CoGe2RuSi2 in #166 by PET-OMat-S (machine-learned potential) -> softest optical mode frequency at q = 0 (negative if unstable) 98.22 1/cm
dyscrasite (Ag3Sb) in #25 by DFT (r2SCAN) -> near-Fermi-level density of states (DOS, window half-width ≈ 0.2 eV) 0.283 states/eV per atom, average v_F 9.391 10⁵ m/s
CTaTi in #164 by MACE-MPA-0 (machine-learned potential) -> B_0 192 GPa
Cr4Ir7Sn6 in #229 by DFT (PBE) -> lattice parameter a 8.465 Å
W2S3Te in P3m1 by PBE+D3(BJ) -> E_form -0.68 eV atom⁻¹
O3PbTi in #38 by DFT (PBEsol) -> computed bandgap 1.86 eV
F8Fe3Pd in #1 by PBE+U -> V/N 12.1 Å^3/atom
Cs4CuMnF8 in I4/mcm by DFT (r2SCAN) -> net magnetic moment μ 0.43 μB per atom
PbAl2TiO6 in I-42m, at 10 GPa by GLLB-SC -> computed E_g (direct) 1.849 eV
cubic F2Sr in #225, under biaxial strain of -0.8% in the (110) plane by DFT (PBEsol) -> calculated density 4.389 g/cm3, ⟨d_NN⟩ 2.482 Å, minimum distance from F to its nearest neighbors 2.482 Å, distance from F to its farthest first-shell neighbor 2.498 Å, strain perpendicular to the (110) plane 0.699 % [lab value: unstrained F2Sr (fluorite, Fm-3m): density 4.24 g/cm³]
BaO6SrTi2 in #44 by PBE+U -> computed E_g (direct) 2.338 eV [lab value: BaO6SrTi2 (alloy, Pm-3m): smallest direct gap 3.96 eV (film, optical transmittance)]
NbReS8Ti2 in #156 by PBE+D3(BJ) -> near-Fermi-level density of states (DOS, window half-width ≈ 0.4 eV) 0.520 states/eV per atom
BiSbSeTe2, sheet, +1.5% uniaxial strain in its plane, at right angles to a shortest lattice vector by DFT (r2SCAN) -> in-plane strain perpendicular to the loading direction -0.335 %
BiCuSe2 in #59, under biaxial strain of +0.8% in the (010) plane by PBE+D3 -> computed bandgap 0.00 eV
AgK5Se3 in #189 by hybrid DFT (HSE06) -> computed E_g (direct) 1.991 eV
Co2Fe3Ni in #65, under biaxial strain of -1% in the (001) plane by DFT (PBE) -> near-Fermi-level density of states (DOS, window half-width ≈ 0.2 eV) 0.942 states/eV per atom, spin polarisation of the electronic states near the Fermi level -71.74 %, maximum local spin moment 2.736 Bohr magnetons, energy difference ΔE with respect to the unstrained lattice 0.363 meV per atom, average in-plane normal stress (+ tensile, − compressive) -0.638 GPa
CdHgCl4 in P-4m2 by PBE+D3(BJ) -> E_form -0.87 eV atom⁻¹
diamond cubic Si in Fd-3m by DFT (r2SCAN) -> B_0 98 GPa [lab value: bulk modulus 97.8 GPa (single crystal, 293 K, from single-crystal elastic constants)]
GeLi2Se6W in #146 by DFT (PBEsol) -> lattice parameter a 6.489 Å, lattice parameter c 17.98 Å, calculated density 5.654 g/cm3, ⟨d_NN⟩ 2.464 Å
NbS2 in #166 by LDA (VWN) -> near-Fermi-level density of states (DOS, window half-width ≈ 0.2 eV) 0.587 states/eV per atom, average v_F 4.402 10⁵ m/s
GeO6Si2 in #21, -0.5% [100] uniaxial strain by DFT (r2SCAN) -> energy difference ΔE with respect to the unstrained lattice 0.143 meV per atom, axial stress under uniaxial loading (tensile positive) -0.635 GPa
rock-salt VC in Fm-3m, +0.8% biaxial strain in the (001) plane by DFT (PBE) -> V/N 9.1 Å^3/atom [lab value: unstrained VC (Fm-3m): volume 9.14 Å³/atom (diffraction)]
HfNbTi2Si4 in Pmmm by DFT (PBE) -> near-Fermi-level density of states (DOS, window half-width ≈ 0.2 eV) 0.557 states/eV per atom
AgI6K2Lu in #225 by DFT (PBEsol) -> V/N 40.2 Å^3/atom